## SrMgTi2O6 (space group #225)
MACE-MPA-0+D3(BJ) (machine-learned potential) results
volume: 11.6 Å³ per atom

## In3B2As5 (space group #119)
BLYP results
volume: 23.9 Å³ per atom

## MgHgS2 (space group #8)
optB88-vdW results
volume: 22.8 Å³ per atom

## Mg6CdZnSe8 (space group #123)
MACE-MPA-0 (machine-learned potential) results
volume: 21.1 Å³ per atom

## CuV2O6 (space group #2)
MACE-MPA-0+D3(BJ) (machine-learned potential) results
volume: 12.3 Å³ per atom

## In5P2As3 (space group #8), at 3 GPa
PET-OMAD-S (machine-learned potential) results
volume: 25.8 Å³ per atom

## CH4 (space group C2/c)
CHGNet 0.3.0+D3(BJ) (machine-learned potential) results
volume: 7.7 Å³ per atom

## Mg2NiN2 (space group #12), +1.5% biaxial strain in the (001) plane
vdW-DF-cx results
remark: doubtful: it relaxed to a cell whose proportions differ from the given one's by over 8%
volume: 12.2 Å³ per atom

## K2CdGeSe4 (space group #82)
rev-vdW-DF2 results
volume: 30.4 Å³ per atom

## CaNi3B (space group P4mm)
SevenNet-l3i5 (machine-learned potential) results
volume: 12.6 Å³ per atom

## Ca3MgC6 (space group #6)
PBEsol results
volume: 15.4 Å³ per atom

## NaBaAs (space group #194)
PET-OMat-S (machine-learned potential) results
volume: 31.5 Å³ per atom

## Fe5SiAs (space group P4/mmm)
PBEsol results
volume: 11.9 Å³ per atom

## TiRu5 (space group #189)
MS0 results
volume: 13.8 Å³ per atom

## MgLu3O (space group Pm-3m)
MACE-MPA-0 (machine-learned potential) results
volume: 21.5 Å³ per atom

## θ-Al2Cu (space group #140)
PET-OMAD-S (machine-learned potential) results
volume: 14.5 Å³ per atom
measured: volume 14.96 Å³/atom (diffraction)

## chalcopyrite CuAlSe2, +2.25% uniaxial strain along [110]
PBEsol results
volume: 21.4 Å³ per atom
measured: unstrained CuAlSe2 (I-42d): volume 21.54 Å³/atom (diffraction)

## Zn3CdS4 (space group P-43m)
PBEsol results
volume: 20.5 Å³ per atom

## spinel ZnGa2O4 (space group Fd-3m)
MACE-MPA-0 (machine-learned potential) results
volume: 10.8 Å³ per atom

## MgCuInTe2S (space group #8)
MACE-MPA-0 (machine-learned potential) results
volume: 28.9 Å³ per atom

## N (space group Immm), at 4.5 GPa
vdW-DF3-opt1 results
volume: 13.7 Å³ per atom

## Mg2Al2Te4Se (space group #164), +0.5% uniaxial strain along [1-100]
rVV10 results
volume: 29.5 Å³ per atom

## PbSi4C (space group #44)
PET-OMat-S (machine-learned potential) results
volume: 19.6 Å³ per atom

## Sn2Cd3SSe4 (space group #44)
PBEsol results
volume: 29.5 Å³ per atom